Computed values

| crystal | space group | system | observed | functional | remark | result |
|---|---|---|---|---|---|---|
| MgCuZn2Se4 | I-42m | - | - | r2SCAN+SOC | - | volume 23 Å³ per atom |
| chalcopyrite zinc tin nitride | I-42d | - | - | RPA@r2SCAN | - | formation energy -0.1 eV per atom |
| BaCu2AlS4 | I-42m | - | - | DFT (PBEsol) | - | bulk modulus 67 GPa |
| Ba2CN2Br2 | C2/m | (001)-plane biaxial strain: -1.5%, cell clamped out of plane | - | PET-MAD-S 1.6+D3(BJ) (machine-learned potential) | - | energy relative to the unstrained cell 3.545 meV/atom; mean in-plane stress, positive in tension -1.501 GPa |
| CrMoIr8 | P4/m | - | - | PBEsol+DMFT | - | largest lasting moment of a d shell in the paramagnet 1.393 μB; largest instantaneous moment of a d shell 2.441 μB; mass enhancement of the quasiparticles 1.455 |
| Rb4Li4Te3Se | I4mm | - | - | WC | doubtful: it includes the strain energy of another functional's geometry | formation energy -1.1 eV per atom |
| Sr3CaBr8 | I4/mmm | +3% uniaxial strain along [001] | - | B1WC | - | calculated band gap 5.0 eV |
| SrAu2GeS2Se2 | C2 | - | - | HSE06 hybrid DFT | - | formation energy -0.8 eV per atom |
| zinc-blende CdTe | F-43m | - | thermal conductivity 7.5 W/(m K) (300 K) | r2SCAN meta-GGA | - | mean lattice thermal conductivity at 300 K 6.493 W/(m K); mean lattice thermal conductivity at 300 K with a single isotope of each element 6.632 W/(m K) |
| Hf4C2SbP | P-6m2 | - | - | DFT-LDA | - | volume 16 Å³ per atom |
| K4Na2AsSb | P-6m2 | - | - | r2SCAN+rVV10 | - | hole mass (harmonic mean over directions) 0.716 m_e |
| Ag2GeTeO6 | R3 | - | - | HSE06 hybrid DFT | - | formation energy -0.9 eV per atom |
| CsSr2Nb3O10 | P4/mmm | - | - | AM05 | - | calculated band gap 1.5 eV |
| Mn2AuGe | P4/mmm | - | - | PET-OMat-S (machine-learned potential) | - | lowest optical phonon at the zone centre (negative if imaginary) 89.16 cm⁻¹ |
| Y2Sc2Ge2N | I4/mmm | - | - | DFT (PBEsol) | - | elastic constant C33 192.4 GPa; elastic constant C44 47.64 GPa; Poisson's ratio (Hill average) 0.229; longitudinal speed of sound in a polycrystal 6.028 km/s; transverse speed of sound in a polycrystal 3.574 km/s; elastic Debye temperature 438.5 K |
| In4PAs2Sb | R3m | - | - | PET-OMat-S (machine-learned potential) | - | bulk modulus 45 GPa |